{"formula": "BaZnSeTe", "sg": "R3m", "xc": "MACE-MPA-0 (machine-learned potential)", "volume [A^3/atom]": 30.8}
{"formula": "magnesium cadmium tin selenide (Mg2CdSn5Se8)", "sg": "Pm", "xc": "rev-vdW-DF2", "volume [A^3/atom]": 27.7}
{"formula": "I2O5", "sg": "P21/c", "xc": "PBEsol", "volume [A^3/atom]": 15.1}
{"formula": "hafnium niobium oxide (Hf3NbO8)", "sg": "P-4m2", "case": "(001)-plane biaxial strain: +1%", "xc": "PBE", "volume [A^3/atom]": 11.4}
{"formula": "copper tantalum niobium oxide (Cu2TaNbO6)", "sg": "R3", "xc": "RPBE", "volume [A^3/atom]": 11.6}
{"formula": "hafnium titanium molybdenum nitride (Hf2Ti3Mo3N8)", "sg": "Pm", "case": "+1% uniaxial strain parallel to [001]", "xc": "PET-MAD-S 1.6 (machine-learned potential)", "volume [A^3/atom]": 10.4}
{"formula": "copper indium iodide (CuInI4)", "sg": "P2/m", "case": "at p = 1.5 GPa", "xc": "PET-OMAD-S+D3(BJ) (machine-learned potential)", "volume [A^3/atom]": 28.2}
{"formula": "BaSrHfTiO6", "sg": "P4/nmm", "xc": "SevenNet-l3i5 (machine-learned potential)", "volume [A^3/atom]": 13.7}
{"formula": "CaZn5", "sg": "P6/mmm", "xc": "PBE", "volume [A^3/atom]": 17.9}
{"formula": "cubic perovskite cesium lead iodide", "xc": "vdW-DF2", "volume [A^3/atom]": 54.7, "experiment": "CsPbI3 (Pnma): volume 44.39 Å³/atom (293 K, diffraction)"}
{"formula": "platinum palladium nickel silicide (PtPdNi2Si4)", "sg": "Pm", "xc": "SevenNet-0 (machine-learned potential)", "remark": "doubtful: it relaxed to a cell whose proportions differ from the given one's by over 8%", "volume [A^3/atom]": 13.7}
{"formula": "sodium lanthanum manganese fluoride (NaLaMn2F8)", "sg": "I422", "xc": "PBE+U", "volume [A^3/atom]": 14.2}
{"formula": "normal spinel magnesium orthostannate", "xc": "revTPSS", "volume [A^3/atom]": 11.5}
{"formula": "Al2GeSiO7", "sg": "Cm", "xc": "rigid-ion Morse (force field)", "volume [A^3/atom]": 10.3}
{"formula": "ferric oxide", "sg": "R-3c", "xc": "SevenNet-l3i5 (machine-learned potential)", "remark": "not the ground state", "volume [A^3/atom]": 10.6, "experiment": "Fe2O3 (C2/c): volume 10.07 Å³/atom (293 K, diffraction)"}
{"formula": "manganese dioxide", "sg": "I4_1/amd", "xc": "PET-OMat-S (machine-learned potential)", "remark": "not the ground state", "volume [A^3/atom]": 10.9, "experiment": "MnO2 (P42/mnm): volume 9.25 Å³/atom (diffraction)"}